formula	space group	theory	remark	result	lab value
NaLiMnS2	P3m1, no. 156	DFT-r2SCAN	-	largest atomic magnetic moment 4.12 μB; spontaneous magnetization 0.00 T; FM stabilisation energy against the most favourable competing order -95 meV per magnetic atom	-
ScCrV2O6	C2/c, no. 15	DFT-PBE	-	largest atomic magnetic moment 2.52 μB; spontaneous magnetization 0.70 T; FM stabilisation energy against the most favourable competing order 17 meV per magnetic atom	-
RbCuCl3	I4/mcm, no. 140	r2SCAN+rVV10	-	largest atomic magnetic moment 0.43 μB; spontaneous magnetization 0.00 T; FM stabilisation energy against the most favourable competing order -36 meV per magnetic atom	-
U2BN2	Cmcm, no. 63	DFT-r2SCAN	-	largest atomic magnetic moment 1.58 μB; spontaneous magnetization 0.00 T; absolute value of the spin polarization at EF 0.0 %; FM stabilisation energy against the most favourable competing order -30 meV per magnetic atom	-
CoCrF6	I4/m, no. 87	r2SCAN+U	-	largest atomic magnetic moment 3.12 μB; spontaneous magnetization 0.11 T; FM stabilisation energy against the most favourable competing order -49 meV per magnetic atom	-
Ca2FeO4	Pbca, no. 61	r2SCAN+U	the magnetic order is undecided	largest atomic magnetic moment 3.37 μB; spontaneous magnetization 0.56 T; FM stabilisation energy against the most favourable competing order 0.0 meV per magnetic atom	-
CoFe4GaO8	R3m	r2SCAN+U	-	largest atomic magnetic moment 4.00 μB; spontaneous magnetization 0.62 T; FM stabilisation energy against the most favourable competing order -83 meV per magnetic atom	-
KF2	I4/mcm, no. 140	PBE0	-	largest atomic magnetic moment 0.48 μB; spontaneous magnetization 0.23 T; FM stabilisation energy against the most favourable competing order 0.0 meV per magnetic atom	-
Mn2PdPt2	I4mm, no. 107	DFT-PBE	-	largest atomic magnetic moment 3.69 μB; spontaneous magnetization 0.00 T; absolute value of the spin polarization at EF 0.0 %; FM stabilisation energy against the most favourable competing order -280 meV per magnetic atom	-
CuFeF6	P21/c	DFT-r2SCAN	-	largest atomic magnetic moment 3.90 μB; spontaneous magnetization 0.00 T; FM stabilisation energy against the most favourable competing order -116 meV per magnetic atom	-
NaMn2AlO6	R3, no. 146	DFT-r2SCAN	-	largest atomic magnetic moment 2.44 μB; spontaneous magnetization 0.00 T; FM stabilisation energy against the most favourable competing order -11 meV per magnetic atom	-
MnNi3PtCu	C2	DFT-r2SCAN	-	largest atomic magnetic moment 3.71 μB; spontaneous magnetization 0.97 T; absolute value of the spin polarization at EF 55 %; FM stabilisation energy against the most favourable competing order 39 meV per magnetic atom	-
KBiFeSbO6	R3	DFT-r2SCAN	-	largest atomic magnetic moment 3.90 μB; spontaneous magnetization 0.00 T; FM stabilisation energy against the most favourable competing order -49.7 meV per magnetic atom	-
CuFe2Cr3S8	R-3m	DFT-r2SCAN	-	largest atomic magnetic moment 3.42 μB; spontaneous magnetization 0.00 T; FM stabilisation energy against the most favourable competing order -107 meV per magnetic atom	-
Ba2FeWO6	P4mm, no. 99	r2SCAN+U	-	largest atomic magnetic moment 3.36 μB; spontaneous magnetization 0.00 T; FM stabilisation energy against the most favourable competing order -42 meV per magnetic atom	Ba2FeWO6 (I4/m): ordered moment = 3.49 μB (for Fe, 10 K, neutron powder diffraction)
Cu2NiO3	C2/m, no. 12	DFT-r2SCAN	-	largest atomic magnetic moment 1.55 μB; spontaneous magnetization 0.00 T	-